Computed values

Within DFT (r2SCAN), VLiP in P4/nmm, #129 is found to have a largest local moment of 0.89 μ_B, a spontaneous magnetization of 0.00 T, a magnitude of the spin polarization at the Fermi level of 0.00 % and an energy by which FM order is favored over the best competing order of -48 meV per magnetic atom.

Within DFT (PBEsol), Zn$_2$Co$_2$N in P4/mmm, #123 (remark: the magnetic order is undecided) is found to have a largest local moment of 0.55 μ_B, a spontaneous magnetization of 0.00 T, a magnitude of the spin polarization at the Fermi level of 0.00 % and an energy by which FM order is favored over the best competing order of -3 meV per magnetic atom.

Within DFT (r2SCAN), Pd$_2$FeSc$_6$ in P$\bar{6}$2m, #189 is found to have a largest local moment of 2.31 μ_B, a spontaneous magnetization of 0.05 T, a magnitude of the spin polarization at the Fermi level of 15 % and an energy by which FM order is favored over the best competing order of 21 meV per magnetic atom.

Re$_4$MnNi$_4$As$_2$TeO$_{28}$ in P312, #149 was studied in r²SCAN+U+rVV10 (remark: the magnetic order is undecided), where its largest local moment equals 2.52 μ_B, its spontaneous magnetization equals 0.02 T and its energy by which FM order is favored over the best competing order equals -4 meV per magnetic atom.

V$_8$Hf$_3$CuO$_{24}$ in P$\bar{1}$, #2 was studied in hybrid DFT (HSE06) (remark: the magnetic order is undecided), where its largest local moment equals 0.73 μ_B, its spontaneous magnetization equals 0.12 T and its energy by which FM order is favored over the best competing order equals -14 meV per magnetic atom.

Within r²SCAN+U, CaCeAlO4 in I4mm (remark: the magnetic order is undecided) is found to have a largest local moment of 0.93 μ_B, a spontaneous magnetization of 0.14 T and an energy by which FM order is favored over the best competing order of 0.0 meV per magnetic atom.

Within r²SCAN+rVV10, RhPt2 in P-3m1 (remark: the magnetic order is undecided) is found to have a largest local moment of 1.01 μ_B, a spontaneous magnetization of 0.00 T, a magnitude of the spin polarization at the Fermi level of 0.00 % and an energy by which FM order is favored over the best competing order of -3 meV per magnetic atom.

Within DFT (r2SCAN), Hf$_2$MnCdO$_7$ in Cmcm, #63 is found to have a largest local moment of 2.49 μ_B, a spontaneous magnetization of 0.29 T and an energy by which FM order is favored over the best competing order of 1 meV per magnetic atom.

Cu2Mg22MnO28 in C2/m was studied in r²SCAN+U (remark: the magnetic order is undecided), where its largest local moment equals 2.63 μ_B, its spontaneous magnetization equals 0.00 T and its energy by which FM order is favored over the best competing order equals -2 meV per magnetic atom.

Mo$_3$O$_8$ in P2$_1$, #4 was studied in r²SCAN+U, where its largest local moment equals 1.29 μ_B and its spontaneous magnetization equals 0.00 T.

B20-type manganese monogermanide was studied in DFT (r2SCAN), where its largest local moment equals 3.21 μ_B, its spontaneous magnetization equals 0.00 T, its magnitude of the spin polarization at the Fermi level equals 0.00 % and its energy by which FM order is favored over the best competing order equals -19 meV per magnetic atom. As measured, MnGe (P213) has an ordered moment of 1.83 μB (B20 cubic, for Mn, 10 K, neutron powder diffraction) and a saturation moment per atom of 0.95 μB (B20, in a saturating field, 5 K, approximate; field-induced technical saturation above about 13 T, helimagnet, magnetization curves).

Within hybrid DFT (HSE06), Cu$_3$Gd$_{12}$BaO$_{23}$F in P1, #1 (remark: the magnetic order is undecided) is found to have a largest local moment of 6.87 μ_B, a spontaneous magnetization of 0.00 T and an energy by which FM order is favored over the best competing order of -2 meV per magnetic atom.

manganese aluminate spinel was studied in r²SCAN+U, where its largest local moment equals 4.01 μ_B, its spontaneous magnetization equals 0.00 T and its energy by which FM order is favored over the best competing order equals -28 meV per magnetic atom. In experiments on it, the ordered moment is 3.58 μB (spinel, for Mn, 4.2 K, tetrahedral site, inversion 0.042, not corrected for inversion, neutron diffraction).

Within DFT (r2SCAN), Ce2GeSi in P21/m is found to have a largest local moment of 1.10 μ_B, a spontaneous magnetization of 0.00 T, a magnitude of the spin polarization at the Fermi level of 0.00 % and an energy by which FM order is favored over the best competing order of -5 meV per magnetic atom.

Mo$_2$Zr$_{34}$O$_{37}$ in Amm2, #38 was studied in DFT (r2SCAN) (remark: the magnetic order is undecided), where its largest local moment equals 0.36 μ_B, its spontaneous magnetization equals 0.01 T, its magnitude of the spin polarization at the Fermi level equals 37 % and its energy by which FM order is favored over the best competing order equals 0.0 meV per magnetic atom.

Ru$_2$Ba$_{12}$O$_{15}$ in C2/m, #12 was studied in DFT (r2SCAN), where its largest local moment equals 1.45 μ_B, its spontaneous magnetization equals 0.02 T, its magnitude of the spin polarization at the Fermi level equals 99 % and its energy by which FM order is favored over the best competing order equals -31 meV per magnetic atom.

ZnCu$_5$Ni$_5$CoH$_6$ in Pmmm, #47 was studied in DFT (r2SCAN), where its largest local moment equals 1.49 μ_B, its spontaneous magnetization equals 0.00 T, its magnitude of the spin polarization at the Fermi level equals 0.00 % and its energy by which FM order is favored over the best competing order equals -79 meV per magnetic atom.

Within DFT (r2SCAN), AlMg$_3$Cu$_8$GdSi$_3$Te$_4$Se$_{12}$ in Pm, #6 (remark: the magnetic order is undecided) is found to have a largest local moment of 6.99 μ_B, a spontaneous magnetization of 0.11 T and an energy by which FM order is favored over the best competing order of -1 meV per magnetic atom.

SrY2Sc2Si2S in P4/mmm was studied in DFT (r2SCAN) (remark: the magnetic order is undecided), where its largest local moment equals 0.22 μ_B, its spontaneous magnetization equals 0.07 T, its magnitude of the spin polarization at the Fermi level equals 51 % and its energy by which FM order is favored over the best competing order equals 3 meV per magnetic atom.

YFeB4 in Pbam was studied in DFT (r2SCAN) (remark: the magnetic order is undecided), where its largest local moment equals 1.62 μ_B, its spontaneous magnetization equals 0.00 T, its magnitude of the spin polarization at the Fermi level equals 0.00 % and its energy by which FM order is favored over the best competing order equals 0.0 meV per magnetic atom.

GaNbMn$_2$ in Fm$\bar{3}$m, #225 was studied in OFR2, where its largest local moment equals 1.23 μ_B, its spontaneous magnetization equals 0.44 T, its magnitude of the spin polarization at the Fermi level equals 100 % and its energy by which FM order is favored over the best competing order equals 51 meV per magnetic atom.

V$_5$CrF$_{24}$ in P2, #3 was studied in r²SCAN+rVV10 (remark: the magnetic order is undecided), where its largest local moment equals 2.37 μ_B, its spontaneous magnetization equals 0.00 T and its energy by which FM order is favored over the best competing order equals -7 meV per magnetic atom.

Within DFT (r2SCAN), V$_5$O$_{12}$ in P$\bar{1}$, #2 (remark: the magnetic order is undecided) is found to have a largest local moment of 0.58 μ_B, a spontaneous magnetization of 0.05 T and an energy by which FM order is favored over the best competing order of 1 meV per magnetic atom.

Within DFT (r2SCAN), Fe3Co in P42/mmc is found to have a largest local moment of 2.88 μ_B, a spontaneous magnetization of 2.49 T, a magnitude of the spin polarization at the Fermi level of 17 % and an energy by which FM order is favored over the best competing order of 193 meV per magnetic atom. Measurements on Fe3Co (phase not stated) find a saturation magnetisation of 2.504 T (298 K).